NaZn13 (Fm-3c): calculated and measured properties

Lattice constant a. Calculations give 12 Å with DFT-PBEsol. In the lab it is 12.284 Å (X-ray powder diffraction), 12.28 Å (cF112) and 12.273 Å.

Volume. Calculations give 15.68 Å³/atom with DFT (r2SCAN), 15.58 Å³/atom with DFT-PBEsol and 16.57 Å³/atom with SevenNet-l3i5 (machine-learned potential). Experiment gives 16.55 Å³/atom (diffraction).